DFT results

[MACE-MPA-0 (machine-learned potential)] CdBe3S2Te2 [R3m, #160] (remark: without LO-TO splitting): top zone-centre optical mode = 516 cm⁻¹
[SevenNet-l3i5 (machine-learned potential)] Sn8CuNi [C222, #21]: polycrystalline shear modulus in the Voigt-Reuss-Hill approximation = 8.19 GPa, isotropic Young's modulus in the Voigt–Reuss–Hill (VRH) scheme = 23.29 GPa, Hill-averaged Poisson ratio = 0.422, longitudinal wave velocity of the polycrystalline aggregate = 2.859 km/s, transverse acoustic velocity vT in polycrystalline form = 1.051 km/s, θD from elastic constants = 123.2 K
[PET-OMat-S+D3(BJ) (machine-learned potential)] In4Te2SeS [P3m1]: ΔEf = -0.4 eV/atom
[PBE+D3(BJ)] W2S3Te [Pmn21]: ΔEf = -0.7 eV/atom
[DFT (PBEsol)] GaIn2N3 [Cm, #8], (010) biaxial strain, ε = -1% (remark: doubtful: the gap is so narrow that the bands may be inverted): electron effective mass m* = 0.04 m₀
[AM05] RuCu4 [R-3m]: near-Fermi-level density of states (DOS, window half-width ≈ 0.2 eV) = 0.676 states/eV per atom
[PBE+U] ZnCoO2 [Cm, #8], (001) biaxial strain, ε = -0.75%: maximum atom-resolved spin moment = 2.517 μB
[DFT (PBEsol)] C-type Lu2Si2O7: reciprocal of the direction-averaged inverse hole effective mass = 2.723 m₀
[DFT (PBEsol)] HgCs2F4 [I4/mmm, #139]: volume = 22 A^3/atom
[AM05] B1 MgO: volume = 9 A^3/atom [experiment: volume 9.34 Å³/atom (296 K, diffraction)]
[PET-OMat-S (machine-learned potential)] NbTaK2O6 [P4/mmm, #123], uniaxially strained by +3% along [100] (remark: without LO-TO splitting): top zone-centre optical mode = 798 cm⁻¹
[WC] Cd3S2Se [P-3m1, #164]: electronic density of states at the Fermi level N(EF) = 0.108 states/eV per atom
[r2SCAN meta-GGA] Sn2CO2, sheet, +1.5% biaxial strain in its plane: lowest optical-branch frequency at the BZ center (negative for an imaginary mode) = 116.1 cm⁻¹
[DFT (PBEsol)] HfSi3C2Ge2 [Pmm2]: volume = 16 A^3/atom
[r2SCAN meta-GGA] FeS [I-4m2, #119] (remark: doubtful: it relaxed to a cell whose proportions differ from the given one's by over 8%): largest normal-mode wavenumber at the simulation cell's Brillouin-zone center = 326.3 cm⁻¹, maximum atom-resolved spin moment = 3.126 μB [experiment: FeS (P-62c): ordered moment 3.21 μB (for Fe)]
[DFT (PBE)] AlBPSb [R3m, #160]: density = 3.986 g/cm3, average nearest-neighbor distance = 2.163 Å, a = 3.804 Å, c-axis lattice parameter = 19.00 Å, average distance from the Al site to its 3 nearest neighbors = 2.359 Å
[DFT-LDA] BiGaNi2 [Pmc21, #26]: volume = 16 A^3/atom
[PBE+D3] Ga5InNAs5 [P3m1, #156] (remark: doubtful: it includes the strain energy of another functional's geometry): ΔEf = -0.2 eV/atom
[HSE06 hybrid DFT] SnZrO4 [C2, #5], in the GeSnO4 lattice: calculated Eg^dir = 4.328 eV
[PBE+D3] GaInSb2 [P3m1, #156], uniaxially strained by -1% along [11-20]: calculated energy band gap = 0.0 eV [experiment: unstrained Ga0.5In0.5Sb (alloy, F-43m): band gap 0.34 eV]
[DFT (PBEsol)] InSc3N4 [Pm-3m, #221]: volume = 12 A^3/atom
[DFT (PBEsol)] Ti4C3 [R3m, #160], uniaxially strained by -2% along [0001]: strain averaged over the two transverse directions = 0.341 %
[MACE-MPA-0+D3(BJ) (machine-learned potential)] Cu2O [Pn-3m, #224], +3% strain along [111], no Poisson relaxation: lowest optical-branch frequency at the BZ center (negative for an imaginary mode) = 54.74 cm⁻¹
[DFT (PBE)] Ni5IrFe2 [I4/mmm, #139], at 8 GPa (remark: doubtful): near-Fermi-level density of states (DOS, window half-width ≈ 0.2 eV) = 0.817 states/eV per atom